How well do first-principles methods describe TlCdCl3 (Pnma)?

Volume. Calculations give 26.43 Å³/atom with HSE06+D3, 26.67 Å³/atom with r²SCANh, 28.3 Å³/atom with GGA-PBE, 26.68 Å³/atom with r²SCAN and 25.73 Å³/atom with r²SCAN+rVV10. Measurements give 26.44 Å³/atom (diffraction).